K2Cu(SeO4)2·6H2O (P21/c): theory against experiment

Volume: calculated: r2SCAN 11.08 Å³/atom; r²SCAN+U+rVV10 10.7 Å³/atom | expt.: 11.17 Å³/atom (diffraction); 11.11 Å³/atom (170 K, diffraction); 11.05 Å³/atom (85 K, diffraction)